Crystal	Space group	Method	Remark	Volume [Å^3/atom]	experimental value
orthorhombic NaIn2I3	Immm	r²SCAN	-	39.7	-
tetragonal Ti4VGe3	I4/mcm	PET-OMat-S (machine-learned potential)	-	15.6	-
rhombohedral scandium(III) oxide	R-3c	AM05	-	11.6	Sc2O3 (Ia-3): volume = 11.89 Å³/atom (296 K, diffraction)
orthorhombic MnRh6Cd4In	Amm2	PET-OMat-S (machine-learned potential)	-	16.4	-
CsCaHF2	P4/mmm	DFT-LDA	-	17.3	-
D022 VPd3	-	BLYP	not the ground state; doubtful	15.6	volume = 14.34 Å³/atom (diffraction)
orthorhombic CoGa2	Fddd	GGA-PBEsol	-	13.7	-
orthorhombic La3Y2Au3	Immm	PET-OMAD-S (machine-learned potential)	-	27.2	-
monoclinic Sr3Au4Al2	C2/m	GGA-PBEsol	-	24.1	-
tetragonal Sr4Rh2Au2CN	I4/mmm	HSE	-	22.5	-
trigonal Ti6Bi2N	P-3m1	GGA-PBEsol	-	16.3	-
orthorhombic Hf5ZrGa2O2	Amm2	HSE	-	16.4	-